Calculated properties

When ErCl3 [C2/m] is calculated with vdW-DF3-opt2, the unit-cell edge length a is 6.734 Å, the b lattice parameter is 11.618 Å, the unit-cell edge length c is 6.293 Å and the interaxial angle β is 110.90 deg. We ran DFT (PBE) on NaI [Fm-3m] and found that its unit-cell edge length a is 6.530 Å. Measurements on it find a = 6.46 Å (rock-salt (B1), 298 K). We ran revTPSS on KOs$_{2}$O$_{6}$ [Fd$\bar{3}$m] and found that its unit-cell edge length a is 10.159 Å. As measured, KOs2O6 (Fd-3m) has a = 10.107 Å. We ran HSEsol on Ir2S3 [Pbcn] and found that its unit-cell edge length a is 8.387 Å, its b lattice parameter is 5.962 Å and its unit-cell edge length c is 6.101 Å. We ran PBE0 on Zr$_{5}$Pb$_{3}$ [P6$_{3}$/mcm] and found that its unit-cell edge length a is 8.589 Å and its unit-cell edge length c is 5.837 Å. In the lab, Zr5Pb3 (P63/mcm) shows a = 8.529, c = 5.864 Å (D8_8). When Li2MoO3(TeO3) [P21/c] is calculated with DFT (PBE), the unit-cell edge length a is 5.417 Å, the b lattice parameter is 13.373 Å, the unit-cell edge length c is 8.535 Å and the interaxial angle β is 124.64 deg. We ran r2SCANh on YbPO4 [I41/amd] and found that its unit-cell edge length a is 6.816 Å and its unit-cell edge length c is 5.957 Å. Experiment gives it a = 6.816, c = 5.966 Å (tetragonal). When CaZn$_{2}$N$_{2}$ [P$\bar{3}$m1] is calculated with HSE06 hybrid DFT, the unit-cell edge length a is 3.449 Å and the unit-cell edge length c is 5.981 Å. As measured, CaZn2N2 (P-3m1) has a = 3.464, c = 6.01 Å (powder X-ray diffraction). We ran r2SCANh on γ-InSe [R3m] and found that its unit-cell edge length a is 4.035 Å and its unit-cell edge length c is 26.033 Å. In experiments on it, a = 4.001 Å (γ, single crystal). When full-Heusler Mn$_{2}$VAl is calculated with vdW-DF-cx, the unit-cell edge length a is 5.754 Å. Measurements on it find a = 5.909 Å (L2_1 Heusler, polycrystal, 298 K, as-cast, partial atomic disorder, X-ray diffraction). We ran HSE06 hybrid DFT on Pd$_{2}$ZrGa [Fm$\bar{3}$m] and found that its unit-cell edge length a is 6.417 Å. Experiment gives it a = 6.375 Å (polycrystal, powder XRD). We ran optB86b-vdW on wolframite-type FeWO$_{4}$ and found that its unit-cell edge length a is 4.670 Å, its b lattice parameter is 5.686 Å, its unit-cell edge length c is 4.949 Å and its interaxial angle β is 89.28 deg. In the lab, it shows a = 4.742, b = 5.722, c = 4.971 Å (synchrotron powder XRD, on the paper's own axes). We ran r2SCAN meta-GGA on CsYHgSe$_{3}$ [Cmcm] and found that its unit-cell edge length a is 4.272 Å, its b lattice parameter is 16.135 Å and its unit-cell edge length c is 11.122 Å. In the lab, it shows a = 4.223, b = 15.839, c = 10.997 Å (153 K, diffraction, on the paper's own axes). We ran vdW-DF3-opt2 on rock-salt NaBr [Fm-3m] and found that its unit-cell edge length a is 5.921 Å. Measurements on it find a = 5.96 Å (rock-salt (B1), 298 K). We ran r2SCAN meta-GGA on rock-salt EuTe [Fm$\bar{3}$m] and found that its unit-cell edge length a is 6.524 Å. As measured, it has a = 6.603 Å (NaCl type). We ran HSEsol on Na$_{2}$In$_{2}$SiS$_{6}$ [Cc] and found that its unit-cell edge length a is 11.905 Å, its b lattice parameter is 7.873 Å, its unit-cell edge length c is 12.202 Å and its interaxial angle β is 108.17 deg.